Calculations on a sheet of SrHfSe6 with r2SCAN meta-GGA (remark: doubtful) yield an electronic DOS in a window of about ±0.4 eV centered on the Fermi energy of 0.315 states/eV per atom.

With DFT (PBEsol), we obtain for the MnS (0 0 1) surface in Fm-3m (14.9 Å thick film) (remark: not the ground state; doubtful: the reference from which the result counts may be unsound) a specific surface energy of 0.44 J/m².

Calculations on the Zr$_{2}$Ag (0 0 1) surface in I4/mmm (12.1 Å thick film) with PET-MAD-S 1.6 (machine-learned potential) yield a specific surface energy of 2.54 J/m².

With r²SCAN+rVV10, we obtain for the 6R-CaSi$_{2}$ (11-20) surface (7.7 Å thick film) an electronic DOS in a window of about ±0.2 eV centered on the Fermi energy of 0.254 states/eV per atom.

With DFT (PBEsol), we obtain for the RuNbO$_{4}$ (1 0 0) surface in Cmmm (6.5 Å thick film) a specific surface energy of 1.08 J/m².

Calculations on the TiGeSi (0 1 0) surface in Fdd2 (10.8 Å thick film) with RPBE yield an electronic DOS in a window of about ±0.2 eV centered on the Fermi energy of 0.657 states/eV per atom.

With DFT (PBE), we obtain for a N atom occupying an O lattice site (N$_{\mathrm{O}}$) (site 3 of 8) in HfZrTi$_{2}$O$_{8}$ in Pm (1/16 substitution) a M$_{tot}$ per cell of 1.001 μB and a largest atomic spin magnetic moment of 0.518 μB.

With DFT (PBE), we obtain for a (11-20) film of TiS (about 8 Å thick, with O for the outermost S) a work function φ of 3.01 eV.

Calculations on a Cl atom occupying a C lattice site (Cl$_{\mathrm{C}}$) (site 2 of 2) in Zr$_{2}$CN in P-3m1 (1/9 substitution) with LAK yield an electronic DOS in a window of about ±0.4 eV centered on the Fermi energy of 0.267 states/eV per atom.

Calculations on a neutral Ge antisite on the C site (Ge$_{\mathrm{C}}$) (site 2 of 2) in ordered Ge$_{0.5}$Si$_{4.5}$C in Pm (pure-element reservoirs, 24-atom supercell) with DFT (PBEsol) yield a defect formation enthalpy ΔH$_{f}$ of 0.51 eV.

Calculations on ordered Ta$_{0.5}$Nb$_{0.5}$N in Pmc2$_{1}$ with DFT (PBE) yield an atomic volume of 13.0 Å^3/atom.

Calculations on the (001) surface of Cu2MnSn in Cmcm (4.3 Å film) with r2SCAN meta-GGA (remark: doubtful) yield a DOS spin polarization near E$_{F}$ of 18.13 %.

With DFT (PBE), we obtain for the InAuCuSb (11-20) surface in P3m1 (4.3 Å thick film) a ⟨d$_{NN}$⟩ of 2.638 Å, a vertical distance between the film's topmost and bottommost nuclei of 3.217 Å and a closest atom–atom distance of 2.601 Å.

When SiO2 (amorphous) is measured, the electron affinity is 0.9 eV (298 K). Calculations on the (100) surface of stishovite (SiO2) in P42/mnm (18.9 Å film) with DFT-LDA yield a conduction band minimum below the vacuum level of 4.16 eV.

With DFT (PBE), we obtain for a neutral Bi antisite on the Ga site (Bi$_{\mathrm{Ga}}$) (next to 2 As and 2 Bi) in Ga$_{3}$AsBi$_{2}$ in Cm (pure-element reservoirs, 30-atom supercell) (remark: doubtful: it includes the strain energy of another functional's geometry) a defect formation enthalpy ΔH$_{f}$ of 1.43 eV.

With DFT (PBEsol), we obtain for ordered Sc$_{0.6}$Al$_{0.4}$N in Immm an atomic volume of 10.2 Å^3/atom.

With r2SCAN meta-GGA, we obtain for a neutral Mn-site vacancy (V$_{\mathrm{Mn}}$) in galaxite (MnAl$_{2}$O$_{4}$) (supercell size: 28 atoms) a mean outward displacement of first-shell atoms from the defect site of 0.070 Å and a maximum change in position of a host atom of 0.164 Å.

With PET-OMat-S (machine-learned potential), we obtain for a neutral Bi antisite on the Sb site (Bi$_{\mathrm{Sb}}$) in Ag$_{2}$Li$_{4}$BiSb in P4/nmm (pure-element reservoirs, 32-atom supercell) a defect formation enthalpy ΔH$_{f}$ of 0.35 eV.

Calculations on monoclinic Al2AsGaInSb3 in Pm with DFT (PBEsol) yield an E$_{form}$ of -0.12 eV/atom.

With LAK, we obtain for SiAl$_{2}$ in I4/mmm an electronic DOS in a window of about ±0.4 eV centered on the Fermi energy of 0.337 states/eV per atom.

Calculations on the (100) surface of NbMnGe4 in C2/m (16.8 Å film) with DFT (PBE) yield an electronic DOS in a window of about ±0.2 eV centered on the Fermi energy of 0.491 states/eV per atom, a DOS spin polarization near E$_{F}$ of 2.84 % and a largest atomic spin magnetic moment of 2.225 μB.

Calculations on a P atom occupying an O lattice site (P$_{\mathrm{O}}$) in KBe$_{2}$BO$_{3}$F$_{2}$ in R32 (1/12 substitution) with DFT (PBE) yield a M$_{tot}$ per cell of 1 μB and a largest atomic spin magnetic moment of 0.209 μB.

In the lab, GeSe (Pnma) shows a smallest direct gap of 1.52 eV (nanostructure, 4 layers, diffuse reflectance). With HSE06@PBE, we obtain for a 2D slab of rhombohedral GeSe (2L) a calculated minimum direct band gap of 2.070 eV.

When BiFeO3 (R3c) is measured, the ordered moment is 4.11 μB (rhombohedrally distorted perovskite, single crystal, for Fe). With DFT (PBEsol), we obtain for BiFeO$_{3}$ in R3c (remark: not the ground state) an electronic DOS in a window of about ±0.4 eV centered on the Fermi energy of 0.602 states/eV per atom, a DOS spin polarization near E$_{F}$ of -57.78 % and a largest atomic spin magnetic moment of 2.795 μB.